Simulation summary

Within MACE-MPA-0 (machine-learned potential), trigonal GaIn2AsSb2 (space group P3m1, no. 156) is found to have a shear modulus (Hill average) of 20.70 GPa, a Young's modulus (Hill average) of 54.01 GPa, an elastic constant C11 of 79.57 GPa, an elastic constant C12 of 32.08 GPa, an elastic constant C13 of 26.49 GPa and an elastic constant C33 of 85.76 GPa.
Within PBE, LiPbI3 (space group Pm-3m) is found to have a formation energy of -0.66 eV per atom.
Within PBE, tetragonal K2TaNbO6 (space group P4/mmm, no. 123) (-1% biaxial strain parallel to (001)) is found to have a volume of 12.8 Å³ per atom.
Pb2ZrTiO6 (space group R3m) was studied in GW (G0W0@PBE), where its computed smallest direct gap equals 3.918 eV.
Within PBEsol, trigonal Co3Cu2 (space group P3m1, no. 156) (+1% biaxial strain parallel to (0001)) is found to have a computed band gap of 0.00 eV.
rutile SnO2 (space group P42/mnm) (+3% uniaxial strain along [001], other dimensions held) was studied in SevenNet-0 (machine-learned potential), where its energy relative to the unstrained cell equals 11.42 meV/atom and its uniaxial stress, positive in tension equals 9.430 GPa.
defect chalcopyrite HgGa2Se4 (space group I-4) was studied in PBE, where its volume equals 27.1 Å³ per atom.
Within revTPSS, monoclinic Sc2InAlN4 (space group P2/m, no. 10) (remark: doubtful: it includes the strain energy of another functional's geometry) is found to have a formation energy of -1.15 eV per atom.
Within PBEsol, NbW2CN2 (space group P-6m2) (-2.4% biaxial strain in the (0001) plane) is found to have a density of states within about 0.2 eV of the Fermi level of 0.278 states/eV per atom, an energy relative to the unstrained cell of 32.03 meV/atom and a mean in-plane stress, positive in tension of -21.52 GPa.
In experiments on LaScO3 (Pnma), the volume is 13.31 Å³/atom (diffraction). Within PBEsol, perovskite LaScO3 is found to have a volume of 13.1 Å³ per atom.
Within GW (G0W0@PBE), trigonal InScN2 (space group P3m1, no. 156) is found to have a computed smallest direct gap of 2.116 eV.
Within mBJ, trigonal Mg6S4TeSe (space group P3, no. 143) (-1.2% biaxial strain parallel to (0001)) is found to have a computed band gap of 4.04 eV.
hexagonal Sc2InAlO6 (space group P-6m2, no. 187) (at the lattice parameters of Sc2YAlO6) was studied in PBEsol, where its mean electron effective mass equals 0.51 electron masses.
Within PBE, Ni6CdAlC2 (space group P4/mmm) is found to have a volume of 11.1 Å³ per atom.
MnAl2O4 spinel (space group Fd-3m) was studied in PBE+U, where its net magnetic moment equals 0.00 μB per atom.
Within PBE, hexagonal AuCuV2S4 (space group P-6m2, no. 187) is found to have a formation energy of -0.61 eV per atom.
Within PBE0@PBE, a freestanding sheet of GeSb2SeTe3 (uniaxial ΔL/L_0 = +1.2% along the in-plane direction orthogonal to a shortest lattice vector) is found to have a computed band gap of 1.48 eV.
Within LDA, SiC (space group Cc) is found to have a density of states within about 0.4 eV of the Fermi level of 0.037 states/eV per atom.
As measured, RuP2 (Pnnm) has a volume of 14.42 Å³/atom (diffraction). Within r2SCAN+rVV10, marcasite-type RuP2 is found to have a volume of 14.5 Å³ per atom.
A freestanding sheet of HfSn3Se6S2 (biaxial in-plane strain ε = -0.75%) was studied in PBE, where its ionization potential equals 5.87 eV.
Within PBEsol, tetragonal Sr2RuSnO6 (space group I4/m, no. 87) (at p = 5 GPa) is found to have a density of states within about 0.2 eV of the Fermi level of 0.495 states/eV per atom, a spin polarisation near the Fermi level of -99.49 % and a largest spin moment on one atom of 1.040 μB.
Within PET-MAD-S 1.6 (machine-learned potential), monoclinic NbMoN2 (space group Cm, no. 8) (-1% biaxial strain parallel to (001)) is found to have an energy relative to the unstrained cell of 4.210 meV/atom and a mean in-plane stress, positive in tension of -6.397 GPa.
monoclinic AgCuIn (space group Cm, no. 8) (+2% biaxial strain parallel to (001)) was studied in PBEsol, where its density of states within about 0.4 eV of the Fermi level equals 0.242 states/eV per atom, its energy relative to the unstrained cell equals 2.376 meV/atom and its mean in-plane stress, positive in tension equals 0.854 GPa.
trigonal Sn2GeC5 (space group P3m1, no. 156) was studied in r²SCAN (remark: doubtful: it includes the strain energy of another functional's geometry), where its formation energy equals 1.19 eV per atom.